formula & space group & system & theory & remark & result & expt. \\
\hline
ordered Hg$_{0.4}$Cd$_{0.6}$Se$_{0.2}$S$_{0.8}$ & No. 119 & - & a photodiode's simulation (drift-diffusion, with HSE06's gap and carriers and r2SCAN+rVV10's spectrum) & - & bandwidth (BW) as a photodiode 12.57 GHz; product of 3 dB bandwidth and QE 11.32 GHz; J$_{sat}$ 3118.5 A/cm²; QE at 940 nm 90 % & - \\
Ag1 Al1 S1 Se1 & No. 9 & - & r2SCAN+rVV10 & - & volume 22.5 Å³/atom & - \\
Ca1 Pd6 Sn4 & No. 166 & - & r2SCAN+rVV10 & - & volume 18.4 Å³/atom & - \\
Rb2 Sb4 Zn5 & No. 63 & - & G0W0 from r2SCAN & - & band narrowing at E$_F$ from r2SCAN to G0W0 -16 %; occupied quasiparticle bandwidth from one-shot GW on r2SCAN 5.94 eV; G0W0 quasiparticle weight at the Fermi level (r2SCAN starting point) 0.754 & - \\
Bi2 Ca1 Se4 & No. 62 & - & DFT (r2SCAN) & - & volume 28.6 Å³/atom & - \\
trirutile ZnSb$_2$O$_6$ & - & - & DFT (r2SCAN) & - & static dielectric constant κ 11.8 & - \\
Mg2 S3 Zn1 & No. 9 & - & Boltzmann equation in r2SCAN+rVV10 & - & ratio of largest to smallest principal lattice thermal conductivity at 300 K from the phonon Boltzmann equation at the r²SCAN level 1.23; vdW-corrected r2SCAN phonon thermal conductivity κ$_{ph}$ in the direction of poorest heat conduction at 300 K 11.3 W m-1 K-1; mean ratio of phonon line width to phonon frequency at 300 K (DFT-BTE, r2SCAN) 0.91 %; average κ$_L$ at 300 K (BTE, r2SCAN) 12.70 W m-1 K-1 & - \\
InSCl & P21/c & - & Boltzmann equation in r2SCAN+rVV10 & - & relative coherence contribution to the lattice thermal conductivity at 300 K (BTE, r2SCAN) 15.00 %; ratio of largest to smallest principal lattice thermal conductivity at 300 K from the phonon Boltzmann equation at the r²SCAN level 2.68; lattice thermal conductivity along the least conductive direction at 300 K (BTE, r2SCAN) 0.64 W m-1 K-1; mean ratio of phonon line width to phonon frequency at 300 K (DFT-BTE, r2SCAN) 6.30 %; r²SCAN+rVV10 κ$_l$,avg at T = 300 K 1.14 W m-1 K-1 & - \\
RbGdW2O8 & C2/c & - & r2SCAN+U & - & calculated smallest direct gap 4.19 eV & - \\
(01-12)-oriented La4 O2 Si1 surface & No. 166 & - & DFT (r2SCAN) & perhaps lowered by a distortion & surface energy γ 0.64 J m-2 & - \\
Ba2 O1 Te1 & No. 129 & - & HSEsol & - & calculated smallest direct gap 2.51 eV; calculated energy gap including spin-orbit interaction 2.25 eV; volumetric mass density 5.60 g cm⁻³; decomposition energy (negative if stable) -50 meV per atom & optical gap = 3.0 eV (approximate value) \\
Ta6RhAu & Pm-3 & compare: elements & RPBE & - & DFT-RPBE band gap energy E$_g$ 0.00 eV & - \\
F1 La1 S1 & No. 129 & - & DFT (r2SCAN) & - & E$_{form}$ -3.46 eV atom⁻¹ & - \\
Ba1 Ge1 H1 In1 & No. 156 & - & AMSET without the carriers' screening of phonons (r2SCAN's bands fitted to HSE06's, with spin-orbit coupling) & - & hole mobility at 600 K (AMSET) 125 cm²/Vs; AMSET-calculated p-type power factor maximized over carrier concentration at 600 K 13.9 μW/(cm K²); AMSET thermopower at 600 K for 10¹⁹ cm⁻³ hole doping 238 μV/K; dimensionless figure of merit at 600 K, optimized over hole concentration, for an assumed phonon thermal conductivity 0.44; AMSET hole mobility along the second-best axis at 600 K 177 cm²/Vs; hole POP scattering rate at 600 K (undoped crystal) 53.5 per ps & - \\
Tl2MnSnSe4 & I-42m & - & r2SCAN+rVV10 & - & bulk modulus B$_0$ 32 GPa & - \\
CaTi(BO3)2 & R-3 & - & an independent-particle absorption spectrum (r2SCAN, shifted to HSE06's gap) & - & calculated blueshift of the optical absorption onset from the electronic band gap 0.01 eV; 589 nm birefringence 0.115; index of refraction n for 589 nm light 1.93 & - \\
As1 Cu1 O3 & No. 148 & - & hybrid DFT (HSE06) & - & calculated smallest direct gap 0.89 eV & - \\
OsSbSe & P21/c & temperature: 300, mass of: Se, mass: 109.0 & Boltzmann equation in r2SCAN, with Se's mass set to 109 & - & κ$_l$,avg (300 K, BTE, r2SCAN, mass of one element modified) 21.62 W m-1 K-1; phonon thermal conductivity κ$_{ph}$ in the highest-κ direction at 300 K, from the Boltzmann equation with r2SCAN and a modified mass for one element 24.04 W m-1 K-1; lowest directional κ$_L$ at 300 K (r2SCAN, phonon BTE, mass of one element altered) 19.97 W m-1 K-1; lattice thermal conductivity anisotropy κ$_{max}$/κ$_{min}$ at 300 K with one element's mass changed (BTE, r2SCAN) 1.20; r2SCAN BTE isotope-pure κ$_{ph}$ at T = 300 K, averaged over directions, with one element assigned a different mass 23.06 W m-1 K-1; mean fractional linewidth ⟨Γ/ω⟩ at T = 300 K from the phonon BTE (r2SCAN, one element assigned a different mass) 0.19 % & - \\
cubic Nb$_3$Sn & - & - & Meep, on r2SCAN & - & extinction ratio of the wire-grid polarizer at 193 nm 22.1 dB; transmittance of the wire-grid polarizer at 193 nm 32 % & - \\
Ba2 S4 Sn1 & No. 14 & - & DFT (r2SCAN) & - & volume 29.4 Å³/atom & Ba2 S4 Sn1 (Pna21): volume = 29.54 Å³/atom (diffraction) \\
Nb2 Ni1 Si2 & No. 71 & - & DFT (r2SCAN) & - & magnetization M 0.00 μ_B/atom & - \\
Sc2Al3 & Fdd2 & - & DFT (r2SCAN) & - & volume 19.2 Å³/atom & - \\
Ba9 C1 N10 Nb2 O1 & No. 2 & - & DFT (r2SCAN) & - & r2SCAN phonon thermal conductivity in the a direction at 300 K from Boltzmann transport theory 0.96 W m-1 K-1; r2SCAN lattice thermal conductivity κ$_L$ in the b direction at 300 K from the phonon Boltzmann equation 0.86 W m-1 K-1; lattice thermal conductivity along [001] at 300 K obtained by solving the BTE with r2SCAN force constants 0.96 W m-1 K-1; mean free path above which phonons carry half of the heat at 300 K (Boltzmann transport, r²SCAN) 14.4 nm; Tr(κ$_L$)/3 of the isotopically pure material at 300 K (BTE, r2SCAN functional) 0.92 W m-1 K-1; four-phonon (4ph) share of scattering among the phonons responsible for heat transport at 300 K from the Peierls–Boltzmann equation in r2SCAN 18.1 % & - \\
LiZrIn6 & P4/mmm & - & DFT (r2SCAN) & - & volumetric mass density 7.31 g cm⁻³; decomposition energy (negative if stable) 30 meV per atom; E$_{coh}$ 2.96 eV atom⁻¹; electronic density of states at the Fermi level N(E$_F$) 0.37 per eV per atom & - \\
Ge1 Sc3 Se2 & No. 71 & - & DFT (r2SCAN) & - & magnetization M 0.00 μ_B/atom & - \\
chalcopyrite ZnSnP$_2$ & No. 122 & - & r2SCAN's bands fitted to HSE06's (with spin-orbit coupling) & - & E$_{CBM}$ − E$_{VBM}$ of the bands used (HSE06+SOC) 1.67 eV & - \\
BiGe2Te4 & Cmcm & - & r2SCAN+rVV10 & - & E$_{form}$ -0.03 eV atom⁻¹ & - \\
Sn3 Sr1 Te4 & No. 6 & - & r2SCAN+rVV10 & - & bulk modulus B$_0$ 24 GPa & - \\
beta-TaON & - & - & DFT (r2SCAN) & - & optical dielectric constant 7.89; lowest Γ-point optical vibrational wavenumber 130 cm^-1; highest optical phonon frequency for q → 0 including the nonanalytic term 845 cm^-1; mean polar phonon frequency 347 cm^-1 & - \\
C3 Nb1 Ta2 & No. 71 & - & r2SCAN, with independent particles & - & 365 nm k value of the film 1.37; film RI at 365 nm 2.81 & - \\
Ca6 O8 Zr1 & No. 225 & - & DFT (r2SCAN) & - & magnetization M 0.00 μ_B/atom & - \\
Li1 Pd7 & No. 225 & - & DFT (r2SCAN) & the magnetic order is undecided & magnetization M 0.20 μ_B/atom & - \\